DFT (LDA) run on PdCo3 (space group P6_3/mmc, No. 194), spins 120° order finished: electronic density of states near the Fermi level (within about 0.2 eV) = 2.750 states/eV per atom, maximum local spin moment = 1.006 μ_B, total energy relative to the calculation initialised with parallel magnetic moments = 336.1 meV per Co atom
DFT-PBEsol run on Pd10Au2In3Bi (space group Pmmm) finished: electronic density of states near the Fermi level (within about 0.4 eV) = 0.337 states/eV per atom
rev-vdW-DF2 run on WV2S4Se2 (space group P-6m2) finished: electronic density of states near the Fermi level (within about 0.2 eV) = 0.487 states/eV per atom, spin polarisation of the electronic states near the Fermi level = -40.84 %, maximum local spin moment = 0.674 μ_B
DFT (r2SCAN) run on GeFe2O4 (space group Fd-3m, No. 227), -2% biaxial strain in the (111) plane finished: electronic density of states near the Fermi level (within about 0.4 eV) = 0.318 states/eV per atom, spin polarisation of the electronic states near the Fermi level = -98.75 %, maximum local spin moment = 3.678 μ_B, ΔE vs. the undeformed cell = 0.611 meV per atom, avg. in-plane stress (+ = tension) = -2.448 GPa; vs observed: GeFe2O4 (Fd-3m): ordered moment 3 μB (for Fe, give or take 0.1, in a non-coplanar order with six propagation vectors, by neutron diffraction, on a single crystal)
DFT-PBEsol run on CrPt4Cu3 (space group I4/mmm) finished: unit-cell parameter a = 3.851 Å, unit-cell parameter c = 14.43 Å, density = 15.87 g cm⁻³, mean nearest-neighbour distance = 2.631 Å
DFT-PBEsol run on MgLu3Rh3Cu2 (space group Amm2, No. 38), -1.6% biaxial strain in the (001) plane finished: V/N = 17 A^3/atom
r2SCAN+D3(BJ) run on α-krypton difluoride finished: V/N = 18 A^3/atom
rVV10 run on C5H4N2O3Te2 (space group P-1, No. 2) (remark: doubtful: the cell isn't fully relaxed) finished: directional harmonic mean hole mass ⟨1/mh*⟩⁻¹ = 1.699 mₑ
DFT-PBEsol run on SrNb6O16 (space group Amm2, No. 38) finished: V/N = 13 A^3/atom
DFT (r2SCAN) run on tetragonal strontium stannate (space group I4/mcm, No. 140), at 6 GPa finished: median optical transition energy = 9.947 eV
hybrid DFT (HSE06) run on In3AlGaPAs4 (space group C2, No. 5), -1.5% biaxial strain in the (100) plane finished: unit-cell parameter a = 5.953 Å, cell length b = 29.08 Å, unit-cell parameter c = 5.776 Å, density = 5.127 g cm⁻³, mean nearest-neighbour distance = 2.501 Å, smallest first-neighbour distance of indium = 2.544 Å
WC run on Ba2CuO2Cl2 (space group I4/mmm, No. 139) finished: electronic density of states near the Fermi level (within about 0.2 eV) = 0.132 states/eV per atom
PBEsol+DMFT run on Mn5Pt (space group Pmmm, No. 47), on the lattice of Mn5Co finished: highest long-lived on-site d-electron moment in the paramagnetic (PM) phase = 0.417 μ_B, max. instantaneous d moment = 2.025 μ_B, quasiparticle mass enhancement factor m*/mb = 1.438
BLYP run on Ca3PBrCl2 (space group P4/mmm, No. 123) finished: formation energy = -2.2 eV atom⁻¹
PET-MAD-S 1.6 (machine-learned potential) run on Nb8Ru (space group I4/mmm, No. 139) finished: G_Hill = 40.20 GPa, polycrystalline Young's modulus (Hill) = 109.2 GPa, elastic tensor component C11 = 194.1 GPa, elastic tensor component C12 = 92.83 GPa, elastic tensor component C13 = 95.11 GPa, elastic tensor component C33 = 206.4 GPa
DFT-PBEsol run on PtNi (space group Pmmn, No. 59), +2% uniaxial strain along [001], other dimensions held finished: electronic density of states near the Fermi level (within about 0.2 eV) = 1.570 states/eV per atom, spin polarisation of the electronic states near the Fermi level = -58.08 %, maximum local spin moment = 0.748 μ_B, magnetocrystalline anisotropy per atom (positive favours an easy axis over an easy plane) = 0.572 meV per atom, uniaxial magnetocrystalline anisotropy constant Ku (positive for easy axis) = 6.944 MJ/m³, orbital magnetic moment of the most magnetic element = 0.026 μ_B; vs observed: unstrained Ni0.5Pt0.5 (alloy, Fm-3m): ordered moment 0.28 μB (for Ni, magnetic diffuse neutron scattering)